Calculated properties

formula  space group  case  functional  remark  result  measured
Tl2MnCl5Br  I4mm, tetragonal  in the Cs2MnCl5Br lattice  r2SCAN meta-GGA  -  largest spin moment on one atom 3.039 μB  -
cesium hexafluorocobaltate(IV)  Fm-3m, cubic  -  r2SCAN meta-GGA  doubtful: the run may have ended in a false, metastable or unconverged electronic or spin state  largest spin moment on one atom 3.466 μB  -
WHfVO6  P2  -  HSE06 hybrid DFT  -  largest spin moment on one atom 1.491 μB  -
Mg2VI6  P-31m  -  vdW-DF2  -  largest spin moment on one atom 2.618 μB  -
In2MnHgF6  Fm-3m, cubic  -  rev-vdW-DF2  -  largest spin moment on one atom 2.777 μB  -
Cs2RuBrCl5  I4mm, tetragonal  -  HSE12s  doubtful: the run may have ended in a false, metastable or unconverged electronic or spin state  largest spin moment on one atom 1.637 μB  -
CuAgCoBr4  I-4, tetragonal  -  DFT (PBEsol)  -  largest spin moment on one atom 2.281 μB  -
CsErS2  R-3m, rhombohedral  -  r2SCAN50  -  largest spin moment on one atom 3.017 μB  -
LiOsF6  R-3, rhombohedral  -  LAK  -  largest spin moment on one atom 2.387 μB  -
NaVI3  P63/mmc, hexagonal  -  B3LYP  not the ground state  largest spin moment on one atom 2.821 μB  -
Cd2MnS3  P63mc  +1% biaxial strain in the (11-20) plane  PBE0  not the ground state  largest spin moment on one atom 4.532 μB  -
MoTlOCl4  C2  -  HSE06 hybrid DFT  -  largest spin moment on one atom 0.486 μB  -
CoGa2Se4  I-42m  +0.75% biaxial strain in the (001) plane  DFT-LDA  -  largest spin moment on one atom 2.034 μB  -
cuprous chromite  Cmcm, orthorhombic  +3% strain along the [100] axis, no transverse cell relaxation  optPBE-vdW  -  largest spin moment on one atom 2.758 μB; energy relative to the unstrained cell 6.727 meV/atom; uniaxial stress, positive in tension 6.683 GPa  unstrained CuCrO2 (R-3m): ordered moment 2.8 μB (single crystal, for Cr, 5 K, neutron diffraction)
BiFeO3  R-3c  -  HSE06 hybrid DFT  -  largest spin moment on one atom 4.191 μB  BiFeO3 (R3c): ordered moment 3.9 μB (for Fe, give or take 0.2, including the spin that spreads onto neighbouring oxygen, at 5 K, by inelastic neutron scattering, on a single crystal)
orthorhombic copper germanate  Pmma, orthorhombic  -1.5% strain applied along the [010] axis  HSE06+D3(BJ)  not the ground state  largest spin moment on one atom 0.774 μB; energy relative to the unstrained cell 2.834 meV/atom; uniaxial stress, positive in tension -5.148 GPa  -
Y3MoO6  R-3  -  DFT (PBEsol)  -  largest spin moment on one atom 1.861 μB  -
RbFeF6  R-3m, rhombohedral  -  RS-DDH  -  largest spin moment on one atom 2.795 μB  -
Sr2CrO2Cl2  I4/mmm  on the lattice of Sr2CoO2Cl2  r2SCAN meta-GGA  -  largest spin moment on one atom 3.170 μB  -
wolframite-type nickel molybdate  -  -3% (001) biaxial strain, out-of-plane dimension fixed  HSE06 hybrid DFT  not the ground state  largest spin moment on one atom 1.716 μB; energy relative to the unstrained cell 23.52 meV/atom; mean in-plane stress, positive in tension -12.82 GPa  unstrained NiMoO4 (C2/m): ordered moment 1.62 μB (for Ni, 1.5 K, neutron powder diffraction)
Cu2MoBr6  R-3, rhombohedral  -  HSEsol  -  largest spin moment on one atom 1.720 μB  -
CaMnBr5Cl  P1, triclinic  -  rVV10  -  largest spin moment on one atom 2.913 μB  -
A15 iron  Pm-3n, cubic  +2.4% biaxial strain parallel to (001)  PBEsol+SOC  doubtful: the result may owe much to the strain of another method's geometry  largest spin moment on one atom 2.493 μB  unstrained Fe (γ (fcc), Fm-3m): ordered moment 0.7 μB (for Fe, approximate, metastable γ-Fe at low temperature)
CuNiGe3O8  Cm, monoclinic  -  SOGGA  -  largest spin moment on one atom 1.575 μB; energy of mixing from Ni2Ge3O8 and Cu2Ge3O8 in the C2/m structure 0.930 meV/atom  -
Ba2CrSbO6  Fm-3m, cubic  +1.5% biaxial strain parallel to (111)  TASK  -  largest spin moment on one atom 2.868 μB  -
CoPtF6  R-3, rhombohedral  3 GPa  SCAN+rVV10  -  largest spin moment on one atom 2.736 μB  -
La2InFeO6  R-3, rhombohedral  in the La2GaFeO6 lattice  DFT-LDA  -  largest spin moment on one atom 4.044 μB  -
V2SnPtS8  P3m1, trigonal  -  optB88-vdW  -  largest spin moment on one atom 1.110 μB  -
Cs2MoOF5  I4mm, tetragonal  -3.6% (001) biaxial strain, out-of-plane dimension fixed  r2SCAN meta-GGA  -  largest spin moment on one atom 0.532 μB; energy relative to the unstrained cell 7.231 meV/atom; mean in-plane stress, positive in tension -1.670 GPa  -
CuSnO2  P63/mmc  -  r2SCAN meta-GGA  doubtful: two programs disagree under PBEsol  largest spin moment on one atom 0.787 μB  -
molybdenum pentafluoride  C2/c, monoclinic  -  r2SCAN meta-GGA  -  largest spin moment on one atom 0.577 μB  -
GdVO4  I41/a  -  r2SCAN meta-GGA  -  largest spin moment on one atom 6.943 μB  -